Relaxed structures from a DFT study of C on Ta's site in SrBi2Ta2O9 (Cmc21)

They can include metastable forms and reference structures, such as a clean host or a free molecule. Learned potentials proposed many of the starting structures, and made any amorphous part.

A periodic cell (Bi16CO72Sr8Ta15, charge +3, net moment 2 μB), relaxed in HSE06 with forces of up to 0.28 eV/Å left:
112
Lattice="0 0 -11.1166 0 11.1055 -5.5583 12.5713 -2.7764 0" pbc="T T T"
O 1.662 8.407 -15.381
O 10.582 8.36 -15.437
O 6.272 8.466 -15.097
O 8.607 4.399 -14.186
O 12.523 3.986 -14.078
O 3.918 7.334 -14.105
Ta 10.449 4.087 -14.011
Sr 12.34 6.717 -13.989
Ta 2.08 7.013 -13.938
Bi 5.022 4.069 -13.465
Bi 7.484 6.832 -13.472
Bi 4.99 9.57 -13.453
O 2.039 5.487 -12.824
O 10.439 2.649 -12.73
O 10.513 8.257 -12.737
O 10.75 5.45 -12.627
O 1.652 8.27 -12.582
O 6.277 2.672 -12.364
O 6.294 5.461 -12.324
O 6.255 8.236 -12.331
O 3.963 3.825 -11.437
O 3.896 9.335 -11.39
O 0.039 9.962 -11.385
O 8.669 0.969 -11.337
O 12.551 1.645 -11.331
O 8.613 6.622 -11.262
Ta 10.502 1.331 -11.219
Sr 0.124 1.389 -11.151
Ta 2.104 4.131 -11.235
Sr 12.534 4.125 -11.22
Ta 10.437 6.922 -11.22
Ta 2.042 9.672 -11.177
Bi 5.083 1.611 -10.916
Bi 7.433 -1.175 -10.773
Bi 7.512 4.394 -10.662
Bi 5.009 7.173 -10.686
O 2.154 5.741 -10.058
O 10.51 2.78 -9.911
O 1.692 2.968 -9.9
O 10.9 5.572 -9.873
O 10.53 8.36 -9.938
O 10.919 -0.064 -9.827
O 1.709 8.456 -9.803
O 2.167 0.027 -9.749
O 6.24 0.19 -9.593
O 6.185 2.906 -9.562
O 6.249 8.498 -9.559
O 6.28 5.693 -9.498
C 1.682 0.22 -8.572
O 8.655 4.507 -8.563
Ta 10.295 -1.395 -8.462
O 8.533 -1.098 -8.485
Sr 0 4.182 -8.514
Ta 10.478 4.171 -8.461
O 0.058 6.716 -8.538
Ta 2.089 6.873 -8.488
O 3.917 7.391 -8.537
O 0.552 0.8 -8.443
Sr 12.526 6.96 -8.419
Bi 7.408 1.316 -7.99
O 3.155 2.238 -7.971
Bi 5.12 4.243 -7.903
Bi 7.565 6.899 -7.892
Bi 4.967 9.54 -7.944
O 2.292 -0.23 -7.542
O 2.176 5.374 -7.284
O 2.261 2.471 -7.224
O 10.574 2.716 -7.158
O 10.51 8.269 -7.175
O 10.963 -0.123 -7.144
O 10.877 5.52 -7.086
O 1.692 8.235 -7.028
O 6.25 -0.052 -6.782
O 6.208 2.715 -6.844
O 6.311 5.565 -6.77
O 6.282 8.316 -6.778
O 0.167 4.253 -5.936
O 8.699 1.01 -5.814
O 3.961 3.926 -5.763
O 8.631 6.699 -5.814
O 3.912 9.353 -5.793
Ta 10.504 1.318 -5.727
Sr 12.487 4.124 -5.664
Ta 10.477 6.938 -5.685
Ta 2.051 9.59 -5.727
O 0.018 9.96 -5.719
Sr 12.557 -1.432 -5.633
Ta 2.14 4.317 -5.551
Bi 7.504 -1.157 -5.172
Bi 5.03 1.623 -5.081
Bi 7.564 4.368 -5.069
Bi 5.031 7.167 -5.101
O 2.116 0.145 -4.517
O 10.607 2.737 -4.401
O 1.767 2.852 -4.354
O 10.766 5.53 -4.35
O 2.064 5.755 -4.434
O 10.932 0.008 -4.342
O 6.312 0.17 -3.995
O 6.313 2.92 -4.004
O 6.313 5.719 -3.977
O 8.675 -0.982 -3.01
O 0.042 1.152 -3.016
O 3.94 1.743 -2.994
Ta 10.508 -1.366 -2.891
Ta 2.092 1.403 -2.892
Sr 12.56 1.403 -2.844
Bi 7.573 1.221 -2.396
O 2.092 -0.046 -1.575
O 1.706 2.749 -1.563
O 10.93 -0.073 -1.508
O 6.238 -0.018 -1.203

A periodic cell (Bi16CO72Sr8Ta15, charge +3), relaxed in DD-RSH-CAM with forces of up to 0.31 eV/Å left:
112
Lattice="0 0 -11.1166 0 11.1055 -5.5583 12.5713 -2.7764 0" pbc="T T T"
O 1.68 8.334 -15.445
O 10.575 8.329 -15.427
O 6.222 8.498 -15.124
O 8.65 4.362 -14.165
O 3.898 7.302 -14.165
O -0.001 6.734 -14.098
Ta 10.481 4.086 -14.022
Sr 12.371 6.707 -14.028
Ta 2.064 6.995 -14.037
Bi 5.059 4.035 -13.468
Bi 7.496 6.801 -13.404
Bi 4.991 9.548 -13.394
O 10.611 2.671 -12.68
O 2.073 5.52 -12.702
O 1.685 8.275 -12.659
O 10.555 8.271 -12.726
O 1.737 2.748 -12.626
O 10.8 5.452 -12.649
O 6.23 2.602 -12.386
O 6.348 5.386 -12.334
O 6.217 8.166 -12.343
O 3.921 3.775 -11.352
O 3.885 9.341 -11.403
O 0.051 9.958 -11.423
O 8.717 1.005 -11.346
Ta 2.122 4.238 -11.29
O 8.666 6.622 -11.314
Ta 10.519 1.317 -11.232
Sr 0.094 1.379 -11.159
Sr 12.539 4.112 -11.245
O 0.101 4.28 -11.186
Ta 10.487 6.927 -11.238
Ta 2.033 9.66 -11.212
Bi 5.11 1.614 -10.858
Bi 7.43 -1.21 -10.724
Bi 7.533 4.405 -10.613
Bi 5.015 7.183 -10.623
O 2.175 5.691 -9.962
O 10.581 2.763 -9.904
O 10.928 5.562 -9.904
O 10.576 8.324 -9.907
O 1.679 8.41 -9.886
O 10.91 -0.089 -9.842
O 2.226 -0.027 -9.674
O 6.318 0.209 -9.59
O 6.195 2.938 -9.583
O 1.741 2.985 -9.615
O 6.223 8.549 -9.567
O 6.333 5.75 -9.52
O 8.699 4.525 -8.584
O 3.899 7.452 -8.566
Ta 10.306 -1.406 -8.466
O 8.549 -1.126 -8.491
C 1.694 0.246 -8.541
O 0.535 0.745 -8.509
Sr 12.469 1.459 -8.485
O 2.509 2.708 -8.472
Ta 10.512 4.181 -8.468
O 0.06 6.75 -8.533
Ta 2.077 6.929 -8.473
Sr 12.536 6.977 -8.464
Bi 7.438 1.261 -7.926
Bi 5.077 4.149 -7.853
Bi 4.977 9.51 -7.909
Bi 7.557 6.835 -7.848
O 2.266 -0.109 -7.456
O 1.689 2.95 -7.364
O 10.94 -0.107 -7.16
O 10.575 2.744 -7.142
O 10.912 5.539 -7.104
O 2.153 5.629 -7.109
O 10.56 8.291 -7.144
O 1.667 8.365 -7.103
O 6.156 2.615 -6.861
O 6.301 -0.137 -6.783
O 6.344 5.464 -6.774
O 6.256 8.252 -6.785
O 3.907 3.796 -5.864
O 8.714 0.991 -5.819
Sr 0.083 1.373 -5.787
O 0.079 4.304 -5.846
O 8.672 6.647 -5.809
O 3.891 9.316 -5.805
Ta 10.521 1.319 -5.712
Sr 12.531 4.105 -5.693
Ta 2.094 4.205 -5.667
Ta 10.505 6.93 -5.693
Ta 2.052 9.63 -5.744
O 0.031 9.963 -5.662
Bi 7.536 -1.142 -5.117
Bi 5.003 1.617 -5.072
Bi 5.01 7.161 -5.067
Bi 7.564 4.382 -5.039
O 10.951 -0.024 -4.365
O 2.079 0.061 -4.439
O 10.594 2.709 -4.362
O 1.74 2.791 -4.375
O 10.801 5.497 -4.356
O 2.062 5.576 -4.359
O 6.365 0.216 -4.002
O 6.23 2.983 -4.022
O 6.339 5.729 -3.964
O 8.721 -0.973 -3.018
O 0.052 1.18 -2.975
O 3.91 1.756 -3.035
Ta 10.548 -1.374 -2.912
Ta 2.076 1.411 -2.9
Sr 0.017 4.156 -2.919
Bi 7.579 1.17 -2.37
O 2.081 0.014 -1.511
O 10.953 -0.046 -1.529
O 6.3 -0.081 -1.199

A periodic cell (Bi16CO72Sr8Ta15, charge +2, net moment 1 μB), relaxed in DD-RSH-CAM with forces of up to 0.36 eV/Å left:
112
Lattice="0 0 -11.1166 0 11.1055 -5.5583 12.5713 -2.7764 0" pbc="T T T"
O 10.596 8.353 -15.452
O 1.653 8.395 -15.412
O 6.219 8.521 -15.122
O 8.64 4.429 -14.196
O 12.522 3.991 -14.099
O 3.892 7.341 -14.129
Ta 10.473 4.093 -14.021
Sr 12.36 6.722 -14.007
Ta 2.064 6.991 -13.974
Bi 5.029 4.044 -13.437
Bi 7.501 6.793 -13.404
Bi 4.983 9.538 -13.408
O 2.027 5.505 -12.816
O 10.472 2.669 -12.731
O 10.78 5.459 -12.653
O 10.538 8.27 -12.747
O 1.635 8.258 -12.609
O 6.224 2.599 -12.366
O 6.34 5.391 -12.337
O 6.216 8.175 -12.345
O 3.955 3.805 -11.454
O 8.721 0.955 -11.374
O 12.561 1.646 -11.361
O 3.866 9.342 -11.413
O 0.026 9.964 -11.402
Ta 2.099 4.133 -11.255
O 8.654 6.615 -11.312
Ta 10.546 1.335 -11.231
Sr 0.136 1.383 -11.164
Sr 12.544 4.119 -11.238
Ta 10.476 6.928 -11.232
Ta 2.021 9.666 -11.213
Bi 5.069 1.66 -10.835
Bi 7.442 -1.17 -10.729
Bi 7.515 4.405 -10.584
Bi 5.017 7.178 -10.626
O 1.683 2.947 -9.97
O 2.128 5.701 -10.023
O 10.961 -0.061 -9.851
O 10.534 2.773 -9.925
O 10.918 5.568 -9.9
O 10.545 8.341 -9.936
O 1.68 8.439 -9.852
O 2.167 0.014 -9.733
O 6.316 0.238 -9.61
O 6.151 2.956 -9.563
O 6.217 8.557 -9.571
O 6.331 5.773 -9.525
C 1.657 0.24 -8.582
O 8.699 4.515 -8.577
O 0.054 6.712 -8.555
O 3.888 7.413 -8.576
Ta 10.34 -1.393 -8.479
O 8.588 -1.074 -8.516
O 0.53 0.812 -8.502
Sr 0.098 4.116 -8.487
Ta 10.518 4.159 -8.471
Ta 2.071 6.892 -8.496
Sr 12.53 6.968 -8.447
Bi 7.416 1.282 -7.925
Bi 4.969 9.526 -7.896
Bi 5 4.151 -7.764
Bi 7.54 6.836 -7.845
O 2.975 2.304 -7.719
O 2.192 -0.254 -7.535
O 10.996 -0.112 -7.17
O 10.592 2.729 -7.162
O 2.152 5.487 -7.221
O 10.54 8.283 -7.181
O 1.939 2.715 -7.067
O 10.908 5.528 -7.11
O 1.669 8.285 -7.071
O 6.297 -0.121 -6.79
O 6.142 2.638 -6.833
O 6.322 5.488 -6.761
O 6.236 8.247 -6.788
O 8.74 0.988 -5.854
O 0.126 4.3 -5.887
O 8.669 6.665 -5.824
O 3.882 9.344 -5.825
Ta 10.54 1.323 -5.734
Sr 0.061 1.37 -5.715
O 3.964 3.973 -5.744
Sr 12.51 4.115 -5.674
Ta 10.503 6.934 -5.703
Ta 2.034 9.598 -5.734
O 0.021 9.965 -5.723
Ta 2.118 4.263 -5.577
Bi 7.534 -1.148 -5.114
Bi 5.026 7.162 -5.062
Bi 5.029 1.609 -5.038
Bi 7.558 4.381 -5.034
O 2.085 0.114 -4.51
O 10.959 -0.005 -4.372
O 10.599 2.73 -4.4
O 10.797 5.531 -4.369
O 2.019 5.721 -4.419
O 1.761 2.865 -4.315
O 6.366 0.215 -4.01
O 6.27 2.964 -4.005
O 6.35 5.76 -3.978
O 8.717 -0.966 -3.046
O 0.043 1.153 -3.036
O 3.917 1.729 -3.014
Ta 10.547 -1.365 -2.911
Ta 2.075 1.401 -2.901
Sr 0.004 4.189 -2.871
Bi 7.592 1.189 -2.335
O 2.061 -0.02 -1.562
O 1.699 2.747 -1.584
O 10.951 -0.062 -1.542
O 6.296 -0.097 -1.222

A periodic cell (Bi16CO72Sr8Ta15, charge +1), relaxed in DD-RSH-CAM with forces of up to 0.42 eV/Å left:
112
Lattice="0 0 -11.1166 0 11.1055 -5.5583 12.5713 -2.7764 0" pbc="T T T"
O 10.327 8.359 -15.5
O 1.674 8.376 -15.445
O 6.306 8.479 -15.104
O 8.708 4.466 -14.235
O 0.024 6.762 -14.095
O 3.92 7.366 -14.13
Ta 10.558 4.185 -14.041
Ta 2.081 7.01 -13.961
Sr 12.57 7.019 -14.027
Bi 5.008 3.958 -13.421
Bi 7.543 6.739 -13.428
Bi 5.06 9.479 -13.386
O 10.518 2.751 -12.756
O 2.055 5.541 -12.778
O 1.681 2.755 -12.652
O 10.874 5.534 -12.679
O 10.317 8.277 -12.679
O 1.681 8.309 -12.617
O 6.231 2.591 -12.357
O 6.372 5.339 -12.366
O 6.266 8.123 -12.321
O 8.657 1.064 -11.414
O 3.947 3.809 -11.448
O 3.887 9.376 -11.384
O 0.025 10.007 -11.414
Ta 10.492 1.385 -11.258
O 12.562 1.659 -11.341
O 8.669 6.474 -11.27
Ta 2.098 4.136 -11.224
Sr 0.001 6.921 -11.248
Ta 10.479 6.915 -11.232
Ta 2.05 9.698 -11.196
Sr 0.121 1.444 -11.022
Bi 5.074 1.53 -10.807
Bi 7.542 4.37 -10.673
Bi 7.614 -1.204 -10.599
Bi 5.007 7.124 -10.602
O 2.124 5.714 -10
O 10.794 0.045 -9.916
O 10.538 2.832 -9.941
O 1.708 2.991 -9.888
O 10.97 5.583 -9.885
O 10.541 8.347 -9.934
O 1.683 8.459 -9.852
O 2.149 -0.051 -9.685
O 6.336 0.192 -9.615
O 6.184 2.889 -9.575
O 6.287 5.657 -9.556
O 6.248 8.481 -9.568
O 8.547 -0.95 -8.653
Sr 12.483 1.377 -8.643
O 8.711 4.565 -8.592
O 3.896 7.376 -8.621
O 12.295 -1.609 -8.51
C 2.666 0.318 -8.546
O 3.642 1.056 -8.487
Ta 10.521 4.194 -8.456
O 0.069 6.699 -8.521
Ta 2.079 6.893 -8.475
Ta 10.454 -1.405 -8.425
Sr 12.549 7.009 -8.434
Bi 7.479 1.158 -7.979
Bi 5.115 4.038 -7.939
Bi 5.045 9.538 -7.866
Bi 7.57 6.758 -7.848
O 2.105 -0.161 -7.48
O 10.549 8.292 -7.185
O 10.696 0.016 -7.08
O 10.529 2.762 -7.138
O 10.956 5.542 -7.115
O 2.222 5.552 -7.135
O 1.683 8.334 -7.078
O 6.16 2.553 -6.868
O 6.352 -0.173 -6.771
O 6.342 5.367 -6.837
O 6.236 8.156 -6.79
O 0.879 3.345 -6.656
O 0.113 4.314 -5.899
O 8.684 6.562 -5.894
O 4.001 3.782 -5.796
O 3.904 9.377 -5.787
Sr 12.507 -1.43 -5.68
Ta 10.34 1.368 -5.692
Sr 12.552 4.172 -5.684
Ta 10.501 6.968 -5.68
Ta 2.062 9.634 -5.724
O 0.018 10.04 -5.673
O 8.556 1.17 -5.634
Ta 2.269 4.269 -5.552
Bi 7.544 -1.231 -5.063
Bi 5.095 1.538 -5.131
Bi 7.568 4.314 -5.054
Bi 5.073 7.169 -5.067
O 2.065 0.139 -4.479
O 10.878 0.052 -4.355
O 10.712 2.8 -4.421
O 10.897 5.595 -4.359
O 2.105 5.702 -4.391
O 1.787 2.924 -4.266
O 6.326 0.106 -3.993
O 6.272 2.907 -4.027
O 6.387 5.739 -4.024
O 0.02 1.208 -3.056
O 8.695 -1.021 -3.03
O 3.909 1.75 -2.979
Ta 10.539 -1.353 -2.893
Ta 2.08 1.435 -2.886
Sr 12.568 1.424 -2.85
Bi 7.554 1.177 -2.333
O 10.906 -0.017 -1.554
O 2.054 0.008 -1.549
O 6.282 -0.097 -1.216

A periodic cell (Bi16CO72Sr8Ta15, charge -1), relaxed in DD-RSH-CAM with forces of up to 0.37 eV/Å left:
112
Lattice="0 0 -11.1166 0 11.1055 -5.5583 12.5713 -2.7764 0" pbc="T T T"
O 10.347 8.378 -15.564
O 6.247 8.516 -15.127
O 8.706 4.545 -14.201
O 3.891 7.338 -14.202
O 0.005 6.724 -14.113
Sr 0.126 9.877 -14.077
Ta 10.547 4.191 -14.034
Ta 2.05 7.013 -14.036
Bi 5.006 3.998 -13.437
Bi 7.525 6.746 -13.426
Bi 5.006 9.537 -13.399
O 10.498 2.715 -12.803
O 2.034 5.556 -12.823
O 10.31 8.231 -12.753
O 1.663 2.737 -12.66
O 10.913 5.515 -12.673
O 1.714 8.414 -12.737
O 6.352 5.356 -12.368
O 6.2 8.138 -12.36
O 6.195 2.58 -12.342
O 3.938 3.826 -11.476
O 8.674 1.01 -11.426
O 12.551 1.661 -11.379
O 3.866 9.41 -11.405
O 0.023 10.018 -11.44
O 8.682 6.469 -11.304
Sr 0.015 6.912 -11.264
Ta 10.493 6.913 -11.255
Ta 10.523 1.368 -11.246
Ta 2.09 4.168 -11.242
Ta 2.032 9.722 -11.182
Sr 0.199 1.393 -10.996
Bi 5.064 1.592 -10.788
Bi 7.574 -1.177 -10.606
Bi 7.54 4.371 -10.609
Bi 5.019 7.12 -10.613
O 2.125 5.732 -10.088
O 1.996 -0.128 -10.018
O 10.458 2.859 -10.031
O 10.521 8.377 -9.999
O 10.831 0.073 -9.886
O 1.735 2.993 -9.923
O 10.972 5.594 -9.901
O 1.66 8.415 -9.905
O 6.32 0.22 -9.61
O 6.314 5.718 -9.572
O 6.233 8.504 -9.595
O 6.154 2.911 -9.544
O 8.562 -0.922 -8.664
O 8.705 4.541 -8.632
O 0.018 6.595 -8.628
O 3.878 7.341 -8.609
O 12.303 -1.6 -8.535
Ta 10.542 4.146 -8.494
Ta 2.05 6.883 -8.47
Ta 10.45 -1.423 -8.447
Sr 0.079 3.967 -8.442
Sr 12.553 6.974 -8.426
Bi 7.507 1.174 -7.921
Bi 5.002 9.506 -7.85
O 3.715 1.576 -7.824
Bi 4.999 3.969 -7.787
Bi 7.569 6.733 -7.839
C 2.59 1.429 -7.327
O 2.132 5.385 -7.268
O 10.443 8.23 -7.256
O 10.528 2.703 -7.209
O 1.597 8.206 -7.168
O 10.745 -0.06 -7.074
O 2.101 0.27 -7.071
O 10.916 5.469 -7.138
O 1.861 2.452 -6.989
O 6.341 -0.175 -6.796
O 6.219 2.596 -6.769
O 6.331 5.363 -6.807
O 6.241 8.153 -6.816
O 0.089 4.276 -5.905
O 8.681 6.493 -5.883
O 3.91 9.274 -5.868
O 3.924 3.821 -5.768
O 12.511 7.193 -5.839
Sr 12.536 -1.378 -5.696
O 8.645 1.093 -5.744
Ta 10.457 1.364 -5.701
Sr 12.531 4.119 -5.699
Ta 10.519 6.942 -5.699
Ta 2.063 9.692 -5.702
Ta 2.082 4.175 -5.625
Bi 7.554 -1.206 -5.065
Bi 5.082 1.59 -5.071
Bi 7.582 4.359 -5.067
Bi 5.04 7.172 -5.087
O 2.057 0.071 -4.39
O 10.608 2.842 -4.448
O 2.06 5.609 -4.443
O 1.619 8.284 -4.413
O 10.902 0.063 -4.329
O 1.694 2.834 -4.296
O 10.912 5.614 -4.348
O 6.359 0.155 -4.014
O 6.274 2.947 -3.982
O 6.388 5.758 -4.019
O 8.689 -0.985 -3.054
O 12.559 -1.62 -3.03
O 3.889 1.774 -2.985
Ta 10.537 -1.377 -2.892
Ta 2.063 1.411 -2.882
Sr 12.559 1.414 -2.864
Bi 7.565 1.167 -2.314
O 2.064 -0.088 -1.671
O 10.909 -0.068 -1.542
O 6.255 -0.092 -1.217

A periodic cell (Bi16CO72Sr8Ta15, net moment 1 μB), relaxed in DD-RSH-CAM with forces of up to 0.18 eV/Å left:
112
Lattice="0 0 -11.1166 0 11.1055 -5.5583 12.5713 -2.7764 0" pbc="T T T"
O 10.35 8.364 -15.541
O 6.269 8.497 -15.115
O 8.7 4.531 -14.218
O 3.905 7.311 -14.182
O 0.012 6.746 -14.117
Sr 0.057 9.846 -14.07
Ta 10.54 4.191 -14.041
Ta 2.061 7.003 -14.031
Bi 5.013 4.002 -13.437
Bi 7.525 6.743 -13.414
Bi 5.01 9.53 -13.385
O 10.509 2.749 -12.774
O 2.028 5.555 -12.813
O 1.718 8.418 -12.751
O 10.9 5.531 -12.683
O 10.304 8.248 -12.724
O 6.348 5.357 -12.356
O 6.21 2.589 -12.346
O 6.215 8.145 -12.342
O 3.937 3.812 -11.48
O 8.66 1.052 -11.433
O 12.546 1.642 -11.373
O 3.872 9.4 -11.403
O 0.021 10.01 -11.433
Ta 2.083 4.123 -11.267
O 8.674 6.476 -11.299
Sr 0 6.903 -11.279
Ta 10.506 1.384 -11.241
Ta 10.487 6.909 -11.25
Ta 2.03 9.708 -11.196
Sr 0.076 1.447 -11.073
Bi 5.091 1.604 -10.802
Bi 7.569 -1.187 -10.591
Bi 7.542 4.368 -10.607
Bi 5.012 7.129 -10.616
O 1.764 -0.117 -10.053
O 2.124 5.706 -10.086
O 10.469 2.858 -9.995
O 10.53 8.358 -9.969
O 10.8 0.071 -9.895
O 1.728 2.963 -9.943
O 10.969 5.585 -9.902
O 1.656 8.406 -9.916
O 6.316 0.222 -9.609
O 6.316 5.727 -9.566
O 6.234 8.504 -9.575
O 6.171 2.909 -9.549
O 8.54 -0.927 -8.654
O 8.713 4.557 -8.612
O 0.028 6.607 -8.606
O 3.862 7.337 -8.62
O 12.287 -1.576 -8.521
Ta 10.541 4.155 -8.482
Ta 2.053 6.827 -8.523
Sr 12.533 6.991 -8.47
Ta 10.436 -1.426 -8.442
Sr 0.075 3.933 -8.446
Bi 7.494 1.174 -7.94
O 3.707 1.573 -7.854
Bi 7.524 6.745 -7.866
Bi 5.064 9.558 -7.89
Bi 4.989 3.967 -7.779
C 2.592 1.418 -7.342
O 2.14 5.386 -7.271
O 10.525 2.74 -7.166
O 1.597 8.221 -7.17
O 10.502 8.257 -7.211
O 10.72 -0.035 -7.079
O 2.112 0.249 -7.106
O 10.957 5.513 -7.13
O 1.867 2.43 -6.984
O 6.332 -0.164 -6.789
O 6.221 2.602 -6.768
O 6.309 5.384 -6.798
O 6.23 8.173 -6.813
O 0.096 4.264 -5.913
O 8.68 6.523 -5.865
O 3.927 3.815 -5.775
O 3.903 9.371 -5.801
Ta 2.06 9.552 -5.838
Sr 12.532 -1.384 -5.709
O 8.633 1.09 -5.7
Ta 10.444 1.358 -5.7
Sr 12.52 4.08 -5.695
Ta 10.489 6.935 -5.702
O 0.021 10.023 -5.744
Ta 2.079 4.161 -5.618
Bi 7.555 -1.191 -5.071
Bi 5.074 1.584 -5.076
Bi 7.564 4.338 -5.072
Bi 5.063 7.15 -5.071
O 2.05 0.072 -4.412
O 10.623 2.822 -4.421
O 2.054 5.598 -4.437
O 10.918 5.605 -4.362
O 1.674 8.272 -4.437
O 10.904 0.048 -4.334
O 1.698 2.826 -4.297
O 6.332 0.129 -3.994
O 6.278 2.933 -3.989
O 6.375 5.743 -4.014
O 8.687 -0.998 -3.053
O 12.567 -1.612 -3.014
O 3.894 1.768 -2.996
Ta 10.536 -1.37 -2.898
Ta 2.07 1.394 -2.896
Sr 12.553 1.421 -2.873
Bi 7.578 1.181 -2.311
O 2.094 -0.117 -1.695
O 10.889 -0.043 -1.551
O 1.663 2.729 -1.555
O 6.264 -0.076 -1.222

A periodic cell (Bi16CO72Sr8Ta15, charge +3, net moment 2 μB), relaxed in DD-RSH-CAM with forces of up to 0.14 eV/Å left:
112
Lattice="0 0 -11.1166 0 11.1055 -5.5583 12.5713 -2.7764 0" pbc="T T T"
O 10.611 8.353 -15.452
O 1.653 8.392 -15.412
O 6.227 8.515 -15.099
O 8.632 4.362 -14.197
O 12.525 4.002 -14.088
O 3.891 7.322 -14.137
Ta 10.467 4.081 -14.016
Sr 12.331 6.715 -14.001
Ta 2.056 7.012 -13.95
Bi 5.027 4.095 -13.4
Bi 7.49 6.837 -13.384
Bi 4.992 9.575 -13.385
O 2.019 5.516 -12.813
O 10.479 2.655 -12.738
O 10.546 8.265 -12.749
O 10.755 5.452 -12.649
O 1.645 8.271 -12.6
O 6.24 2.643 -12.356
O 6.314 5.441 -12.314
O 6.227 8.211 -12.32
O 8.7 0.991 -11.372
O 12.559 1.634 -11.357
O 3.95 3.834 -11.445
O 3.864 9.37 -11.408
O 0.025 9.947 -11.405
O 8.636 6.66 -11.316
Ta 10.527 1.327 -11.23
Sr 0.131 1.383 -11.159
Ta 2.092 4.135 -11.246
Sr 12.533 4.118 -11.23
Ta 10.46 6.925 -11.23
Ta 2.019 9.662 -11.187
Bi 5.105 1.624 -10.862
Bi 7.425 -1.172 -10.711
Bi 7.527 4.39 -10.581
Bi 5.029 7.167 -10.609
O 2.119 5.721 -10.039
O 10.558 2.762 -9.919
O 1.682 2.978 -9.928
O 10.889 5.569 -9.895
O 10.554 8.352 -9.944
O 10.932 -0.066 -9.85
O 2.117 0.006 -9.767
O 1.698 8.44 -9.83
O 6.294 0.234 -9.585
O 6.193 2.949 -9.569
O 6.223 8.542 -9.55
O 6.311 5.73 -9.497
C 1.64 0.212 -8.595
O 8.68 4.46 -8.591
O 0.048 6.734 -8.556
Ta 10.319 -1.402 -8.475
O 8.562 -1.12 -8.513
O 0.531 0.812 -8.473
Sr 0.002 4.184 -8.53
Ta 10.502 4.163 -8.469
Ta 2.074 6.879 -8.496
O 3.894 7.387 -8.55
Sr 12.517 6.96 -8.435
Bi 7.414 1.314 -7.923
O 3.221 2.166 -7.923
Bi 4.967 9.546 -7.881
Bi 5.127 4.244 -7.835
Bi 7.567 6.916 -7.813
O 2.233 -0.247 -7.575
O 2.292 2.435 -7.261
O 2.134 5.411 -7.266
O 10.96 -0.116 -7.167
O 10.611 2.726 -7.159
O 10.539 8.276 -7.19
O 10.871 5.523 -7.107
O 1.674 8.25 -7.058
O 6.288 -0.089 -6.775
O 6.182 2.694 -6.845
O 6.338 5.553 -6.758
O 6.272 8.307 -6.766
O 0.172 4.216 -5.969
O 8.726 1.026 -5.83
O 3.929 3.942 -5.806
O 8.654 6.733 -5.831
O 3.879 9.361 -5.83
Ta 10.523 1.318 -5.736
Sr 12.481 4.128 -5.679
Ta 10.497 6.939 -5.694
Ta 2.028 9.586 -5.742
O 0.008 9.943 -5.737
Sr 12.544 -1.435 -5.649
Ta 2.115 4.315 -5.56
Bi 7.508 -1.145 -5.102
Bi 5.025 1.626 -5.01
Bi 7.546 4.37 -5.006
Bi 5.025 7.163 -5.029
O 2.056 0.12 -4.519
O 10.938 0.004 -4.363
O 10.654 2.727 -4.409
O 1.769 2.84 -4.373
O 10.766 5.531 -4.368
O 2.01 5.722 -4.42
O 6.342 0.211 -3.986
O 6.27 2.966 -3.989
O 6.334 5.755 -3.959
O 8.7 -0.983 -3.023
O 0.035 1.168 -3.034
O 3.912 1.695 -3.03
Ta 10.526 -1.368 -2.898
Ta 2.065 1.398 -2.904
Sr 12.562 1.404 -2.854
Bi 7.582 1.214 -2.328
O 2.044 -0.037 -1.583
O 1.708 2.75 -1.587
O 10.938 -0.07 -1.529
O 6.257 -0.035 -1.187
